{"compound": "Ag3PS4 (silver thiophosphate)", "space_group": "Pmn2_1", "experiment": "volume = 21.32 Å³/atom (diffraction)", "method": "PET-MAD-S 1.6 (machine-learned potential)", "volume [Å³/atom]": 21.3}
{"compound": "NaBaScWO6", "space_group": "F-43m", "method": "MACE-MPA-0 (machine-learned potential)", "volume [Å³/atom]": 13.6}
{"compound": "Sc4SbAs3", "space_group": "Pm-3m", "method": "DFT (LDA)", "volume [Å³/atom]": 20.4}
{"compound": "SbScO3", "space_group": "R3m", "method": "MACE-MPA-0 (machine-learned potential)", "volume [Å³/atom]": 15.4}